First-principles data

SCAN run on InB3N3P in Pmm2, #25 finished: computed direct gap Eg,dir = 0.439 eV
HSE06@PBE run on ordered Ga0.5Al0.5Sb in Cm, #8 finished: computed direct gap Eg,dir = 1.093 eV
GW (G0W0 from PBE) run on cubic RbCdCl3 finished: computed direct gap Eg,dir = 4.347 eV
PBE run on La4Ti3O12 in R-3, #148 finished: computed direct gap Eg,dir = 3.019 eV [lab value: band gap = 3.95 eV (powder, diffuse reflectance onset)]
HSE06@PBE run on AlGa2PAs2 in Imm2 finished: computed direct gap Eg,dir = 1.838 eV
GFN1-xTB (tight binding) run on ZrSe2, sheet, +6% uniaxial strain in its plane, at right angles to a shortest lattice vector, other dimensions held finished: computed direct gap Eg,dir = 0.622 eV
SCAN run on ordered Cd0.5Zn0.5O in P3m1, #156, +4.5% (0001) biaxial strain, out-of-plane dimension fixed finished: computed direct gap Eg,dir = 0.342 eV
HSE06 run on ZrO2, 2D form finished: computed direct gap Eg,dir = 6.683 eV